Formula; Space group; Case; Method; Volume [Å³/atom]; experiment
perovskite caesium cadmium fluoride; -; -; DFT-PBE; 18.9; -
trigonal ZrWN; No. 156; -; WC; 13.8; -
tetragonal Ca₂Bi; No. 139; -; DFT (LDA); 30.7; volume 30.71 Å³/atom (diffraction)
tetragonal GaBP₂; No. 115; -; DFT-PBEsol; 15.5; -
CrB-type calcium monosilicide; No. 63; -; DFT (LDA); 22.2; volume 24.22 Å³/atom (diffraction)
hcp metallic lithium; No. 194; uniaxial [0001] strain of +3%; PET-MAD-S 1.6 (machine-learned potential); 21.7; unstrained Li (P63/mmc): volume 21.34 Å³/atom (78 K, diffraction)
trigonal ordered Ga₀.₅Al₀.₅As; No. 156; uniaxial [0001] strain of +3.6%; GFN1-xTB (tight binding); 23.3; -
NaN3; R-3m; -; DFT (r2SCAN); 14.2; -
MgZn2Se3; I-4m2; -; DFT-PBEsol; 23.6; -
cubic V₃W; No. 225; -; DFT-PBEsol; 13.6; -
WTiN; Pmn21; -; DFT (r2SCAN); 12.0; -
wurtzite indium mononitride; No. 186; under biaxial strain of +1.5% in the (0001) plane; DFT-PBE; 16.3; unstrained InN (P63mc): volume 15.39 Å³/atom (diffraction)
rock-salt TiN; Fm-3m; -; vdW-DF-cx; 9.4; volume 9.49 Å³/atom (diffraction)
cubic TiW₇; No. 229; -; rVV10; 16.3; -
wurtzite ZnS; P63mc; -; DFT-PBE; 20.2; volume 19.81 Å³/atom (diffraction)
tetragonal BaPd₂P₂; No. 139; -; PET-OMAD-S (machine-learned potential); 18.4; -